In the lab, La2Hf2O7 (Fd-3m) shows a band gap of 5.6 eV (film, photoconductivity).
Q: What does HSE give for pyrochlore lanthanum hafnate?
A: The calculated energy band gap is 5.95 eV.

In experiments on CuInSe2 (I-42d), the band gap is 1.04 eV (chalcopyrite, single crystal, 300 K, spectroscopic ellipsometry).
Q: What does HISS give for chalcopyrite copper indium diselenide in I-42d, #122 (at the r²SCAN equilibrium geometry)?
A: The calculated energy band gap is 1.16 eV.

Experiment gives BaZnOS (Cmcm) a band gap of 3.9 eV (powder, diffuse reflectance).
Q: What does HSE06 with spin-orbit coupling give for barium zinc oxysulfide in Cmcm, #63 (at the r²SCAN equilibrium geometry)?
A: The calculated energy band gap is 3.40 eV.

Experiment gives SnTe (Fm-3m) a band gap of 0.18 eV (NaCl type, at L).
Task: estimate the HSE result for rock-salt tin telluride.
Answer: calculated energy band gap 0.22 eV

Task: estimate the BLYP result for rock-salt VO in Fm-3m.
Answer: calculated energy band gap 0.67 eV

Task: estimate the rVV10 result for scheelite strontium tungstate.
Answer: calculated energy band gap 4.28 eV

In experiments on ZnSb2O6 (P42/mnm), the band gap is 3.35 eV (powder, UV-vis diffuse reflectance).
Task: estimate the HSE result for ordoñezite (zinc antimonate).
Answer: calculated energy band gap 2.83 eV

When Cd12Ge17B8O58 (phase not stated) is measured, the band gap is 4.27 eV (powder).
Task: estimate the HSE result for Cd12Ge17B8O58 in P-4, #81.
Answer: calculated energy band gap 3.85 eV

In the lab, CdIn2Te4 (I-4) shows a band gap of 1.15 eV (293 K, indirect, unpolarized, optical absorption).
Q: What does PBEsol-1/2 give for defect chalcopyrite CdIn2Te4 in I-4 (on the r2SCAN+rVV10 structure)?
A: The calculated energy band gap is 1.75 eV.

Q: What does PBE+D3 give for tetragonal lead titanate?
A: The calculated energy band gap is 1.83 eV.

When BiSeI (Pnma) is measured, the band gap is 1.29 eV (powder, diffuse reflectance).
Q: What does r²SCANh give for BiSeI in Pnma (on the r2SCAN+rVV10 structure)?
A: The calculated energy band gap is 2.29 eV.

Experiment gives CuAlSe2 (I-42d) a band gap of 2.67 eV (chalcopyrite).
Task: estimate the r²SCANh result for chalcopyrite copper aluminum diselenide.
Answer: calculated energy band gap 2.24 eV

Q: What does an optimally tuned hybrid with spin-orbit coupling give for CdBi2S4 in C2/m, #12 (geometry: r2SCAN-rVV10)?
A: The calculated energy band gap is 1.54 eV.

Task: estimate the LAK result for molybdenum sesquisulfide in P21/m, #11.
Answer: calculated energy band gap 0.00 eV

As measured, Sn3HgCs2S8 (P212121) has a band gap of 2.72 eV (orthorhombic).
Task: estimate the r²SCAN+D4 result for Sn3HgCs2S8 in P212121, #19.
Answer: calculated energy band gap 2.10 eV

In the lab, ErFeO3 (Pnma) shows a band gap of 2.1 eV (nanostructure).
Task: estimate the PBE+D3 result for ErFeO3 orthoferrite (remark: 4f levels left out).
Answer: calculated energy band gap 0.51 eV

Experiment gives AgI (P63mc) a band gap of 2.8 eV (wurtzite, 300 K).
Q: What does HSE give for wurtzite silver iodide (geometry: r2SCAN-rVV10)?
A: The calculated energy band gap is 2.53 eV.

Task: estimate the LC-ωPBE result for zincochromite (zinc chromite) (after r2SCAN+U structural relaxation).
Answer: calculated energy band gap 10.23 eV

In the lab, ZnGeP2 (I-42d) shows a band gap of 2.2 eV.
Q: What does RPBE give for chalcopyrite zinc germanium phosphide in I-42d, #122?
A: The calculated energy band gap is 1.09 eV.

Q: What does HSE06+D3 give for K2Mn(SO4)2·2H2O in P-1, #2 (remark: D3 may have made this false)?
A: The calculated energy band gap is 6.02 eV.

Experimentally, SrTa2O6 (Pnma) has a band gap of 4.4 eV (orthorhombic).
Q: What does evGW0 give for alpha-strontium metatantalate (at the r²SCAN equilibrium geometry)?
A: The calculated energy band gap is 5.55 eV.

Task: estimate the revPBE result for Bi3CsSe5 in Pnma, #62.
Answer: calculated energy band gap 1.02 eV

Q: What does r²SCAN0 give for cesium silver antimony chloride double perovskite in Fm-3m, #225?
A: The calculated energy band gap is 3.10 eV.

When FeLuO3 (Pnma) is measured, the optical gap is 2.06 eV (taking the gap as direct, at an unstated temperature, from a Tauc plot of absorbance, on a powder).
Task: estimate the HSE result for FeLuO3 orthoferrite (after r2SCAN+U structural relaxation).
Answer: calculated energy band gap 3.68 eV

In the lab, LiGaS2 (Pna21) shows a band gap of 4.15 eV (orthorhombic Pna21, single crystal, optical absorption).
Task: estimate the GLLB-SC result for beta-NaFeO2-type lithium thiogallate (at the r²SCAN equilibrium geometry).
Answer: calculated energy band gap 5.06 eV

Task: estimate the r²SCAN0 result for lithium iron phosphate in Pnma, #62.
Answer: calculated energy band gap 5.40 eV

Task: estimate the GGA-PBE result for cobalt carbonate in R-3c, #167.
Answer: calculated energy band gap 0.51 eV

In experiments on GdMnO3 (Pnma), the band gap is 1.2 eV (UV-visible absorption).
Task: estimate the GGA-PBEsol result for orthorhombic gadolinium manganite.
Answer: calculated energy band gap 0.00 eV

As measured, BiOCl (P4/nmm) has a band gap of 3.2 eV (approximate value).
Q: What does DD-r²SCANH with spin-orbit coupling give for matlockite-type bismuth oxychloride (geometry: r2SCAN-rVV10)?
A: The calculated energy band gap is 3.76 eV.

When Ag2KPS4 (I-42m) is measured, the optical gap is 2.92 eV (at an unstated temperature, from a Tauc plot).
Q: What does HSE give for Ag2KPS4 in I-42m, #121?
A: The calculated energy band gap is 2.41 eV.

Task: estimate the r²SCAN result for zirconium germanate in I41/a, #88.
Answer: calculated energy band gap 4.60 eV

Experiment gives HgGa2S4 (I-4) a band gap of 2.84 eV (300 K, same data interpreted as direct gap, unpolarized, optical measurements).
Task: estimate the HSE06, corrected for spin-orbit coupling result for defect chalcopyrite mercury thiogallate.
Answer: calculated energy band gap 2.63 eV